DFT results

LaYO₃ (#148) was studied in DD-PBE0, where its calculated band gap equals 6.02 eV. Sr₅AsP₇ (#8) was studied in GW (G₀W₀@r2SCAN), where its calculated band gap equals 1.96 eV. Within HSE06, In₃AsO₄ (#173) is found to have a calculated band gap of 1.84 eV. Tl₃In₂Cl₂Br₃ (#8) (biaxial ε∥ = -1.2%, (001) plane) was studied in HSE06, where its calculated band gap equals 2.42 eV. TlGe₂Sb (#122) was studied in HSE06, where its calculated band gap equals 0.00 eV. NaAgTe (#194) was studied in r²SCAN, where its calculated band gap equals 0.76 eV. TaNb2Te6H3 (Cm) was studied in DSH, where its calculated band gap equals 1.63 eV. Within r²SCAN, monoclinic WO₃ (#14) (remark: doubtful: two programs disagree under PBEsol) is found to have a calculated band gap of 2.10 eV. Experimentally, it has a band gap of 2.8 eV (approximate). Within DD-r2SCANH, CdP2 (I4122) is found to have a calculated band gap of 1.40 eV. Measurements on CdP2 (phase not stated) find a band gap of 1.93 eV (approximate). Mg₆GeO₈ (#225) was studied in DD-RSH-CAM, where its calculated band gap equals 8.42 eV. Sr2CrNbO6 (C2/m) was studied in CAM-B3LYP (remark: not the ground state), where its calculated band gap equals 6.60 eV. Experimentally, Sr2CrNbO6 (Fm-3m) has a band gap of 2.36 eV (diffuse reflectance). SrPdO₃ (#12) was studied in SOGGA11, where its calculated band gap equals 1.48 eV. Al₅P₃AsSb (#160) was studied in HISS, where its calculated band gap equals 0.89 eV. Within GGA-PBEsol, Ga3AlP2N2 (Cmm2) is found to have a calculated band gap of 0.00 eV. ZrO₂ (#137) (under uniaxial strain of -2% in the [001] direction) was studied in GLLB-SC, where its calculated band gap equals 6.95 eV. In the lab, unstrained ZrO2 (tetragonal, P42/nmc) shows a band gap of 5.8 eV. Within HSE06, NaGaO₂ (#122) is found to have a calculated band gap of 4.49 eV.